Simulation summary

DFT-LDA gives Sr2AgHgBi2 (P3m1, No. 156) ((0001) in-plane biaxial strain of +1.5%, no out-of-plane cell relaxation) a density of states within about 0.4 eV of the Fermi level of 0.281 states/eV per atom.
DFT-LDA predicts that CoPtPdSi3 (P4mm, No. 99) has a density of states within about 0.2 eV of the Fermi level of 0.504 states/eV per atom.
DFT (PBEsol) gives PrAuAl3 (I4mm, No. 107) a formation energy of -0.59 eV per atom.
HSE06 hybrid DFT predicts that L12 FePd3 (Pm-3m) (-2.4% uniaxial strain along [110]) has a magnetic moment of 1.15 μB per atom. Experiment gives unstrained FePd3 (Cu3Au type, Pm-3m) a saturation moment per atom of 1.1 μB (polycrystal, atomically ordered, extrapolated to 0 K, magnetisation).
r2SCAN meta-GGA gives Lu2CCl2 (R-3m, No. 166) (ε_[1-100] = +2%, uniaxial) (remark: doubtful) an electron effective mass of 0.50 electron masses.
MACE-MPA-0 (machine-learned potential) predicts that LaAuPb (P63mc, No. 186) (+1.5% [1-100]/[0001] shear strain) (remark: without LO-TO splitting) has a highest zone-center phonon of 121 cm⁻¹.
HSE06+BSE gives NaLiRaSnSe4 (I-4, No. 82) (-2.4% (001) biaxial strain) a reflectance at 589 nm of 19.52 % and a refractive index at 589 nm of 2.583.
DFT (PBEsol) gives LiCa4TaNb2O12 (I4/mmm, No. 139) an electron effective mass of 0.70 electron masses.
r2SCAN meta-GGA gives MgCd2Sc6Al3 (C2/m) (on the lattice of MgCd2Sc6In3) a density of states within about 0.4 eV of the Fermi level of 0.685 states/eV per atom, a shear modulus (Hill average) of 34.76 GPa, a Young's modulus (Hill average) of 86.23 GPa, a Poisson's ratio (Hill average) of 0.240, a longitudinal speed of sound in a polycrystal of 5.215 km/s and a transverse speed of sound in a polycrystal of 3.048 km/s.
HSE06 hybrid DFT gives FeBi2F8 (C2/m, No. 12) (+1% (001) biaxial strain) a magnetic moment of 0.36 μB per atom.
DFT-LDA gives CO (F-43m) a formation energy of 2.08 eV per atom.
DFT (PBEsol) predicts that Sc2Ti2BiSb (Cmcm, No. 63) has a density of states within about 0.4 eV of the Fermi level of 1.112 states/eV per atom, a shear modulus (Hill average) of 47.20 GPa, a Young's modulus (Hill average) of 121.2 GPa, a highest zone-centre vibration of the computed cell of 264.1 cm⁻¹, an energy relative to the I4mm order of 3.185 meV/atom and a Poisson's ratio (Hill average) of 0.284.
r2SCAN meta-GGA gives La2Fe17 (R-3m, No. 166) (-2% (0001) biaxial strain) a density of states within about 0.4 eV of the Fermi level of 0.665 states/eV per atom, a spin polarisation near the Fermi level of -53.06 % and a largest spin moment on one atom of 2.711 μB.
r2SCAN meta-GGA predicts that BeSc2SiN4 (I-42m) has an elastic Debye temperature of 580.4 K.
HISS gives CsMnBr3 (P63/mmc, No. 194) (-1% (0001) biaxial strain) (remark: not the ground state) a largest spin moment on one atom of 4.654 μB. Measurements on unstrained CsMnBr3 (P63/mmc) find an ordered moment of 3.3 μB (for Mn, extrapolated to 0 K, by neutron scattering).
r2SCAN+rVV10 predicts that TaPt2S3Se3 (Cm, No. 8) has a density of states within about 0.2 eV of the Fermi level of 0.486 states/eV per atom.
DFT (PBEsol) predicts that CaSnTe2 (P4/mmm, No. 123) has a bulk modulus of 44 GPa.
HSE06 hybrid DFT predicts that Mg2V3O8 (C2/m, No. 12) (-3% (001) biaxial strain) has a calculated band gap of 1.97 eV.
B3PW91 predicts that SnZn7S7Se (P3m1, No. 156) has a calculated smallest direct gap of 1.811 eV and a median energy of the optical transitions of 6.932 eV.
GFN1-xTB (tight binding) predicts that ScB4As5 (I-4) (remark: doubtful) has an electron effective mass of 5.68 electron masses.
r2SCAN+rVV10 predicts that Pd2Si (P-62m) has a calculated band gap of 0.00 eV. In the lab, Pd2Si (P-62m) shows a band gap of 0 eV (a metal, no gap).
r2SCAN meta-GGA gives Ag2SiO3 (P212121, No. 19) a volume of 13.4 Å³ per atom. As measured, it has a volume of 13.35 Å³/atom (diffraction).
DFT (PBEsol) gives BaAlCuS3 (Cmcm, No. 63) an electron effective mass of 0.30 electron masses.
r2SCAN meta-GGA predicts that PbIn2Te4 (I422, No. 97) has a volume of 35.2 Å³ per atom.
HSE06 hybrid DFT predicts that Li7Pt2 (P-31m, No. 162) has a formation energy of -0.30 eV per atom.
B3LYP gives AgAlS2 (P3m1, No. 156) a calculated smallest direct gap of 3.109 eV. Experimentally, AgAlS2 (I-42d) has a band gap of 3.13 eV (single crystal, room-temperature gap).
PET-OMat-S (machine-learned potential) gives Rb4ZrTiSb4 (I222, No. 23) a formation energy of -0.46 eV per atom.
HSE06 hybrid DFT gives MoPd7 (P-6m2, No. 187) a density of states within about 0.2 eV of the Fermi level of 0.592 states/eV per atom, a shear modulus (Hill average) of 61.13 GPa, a Young's modulus (Hill average) of 166.6 GPa, an elastic constant C11 of 297.9 GPa, an elastic constant C12 of 163.4 GPa and an elastic constant C13 of 136.3 GPa.
r2SCAN meta-GGA predicts that Zr6IrBiSb (P-6, No. 174) has a volume of 22.3 Å³ per atom.
PET-MAD-S 1.6 (machine-learned potential) gives Cs4Se2TeS3 (Cc, No. 9) (P1 configuration, 38% heteroatomic pairs) a volume of 38.2 Å³ per atom.
PBEsol+U+SOC gives BeMnS2 (I-42d) a calculated band gap of 2.84 eV.
MACE-MPA-0 (machine-learned potential) predicts that Ta3Cr5 (P4/mmm, No. 123) has a lowest optical phonon at the zone centre (negative if imaginary) of 52.51 cm⁻¹.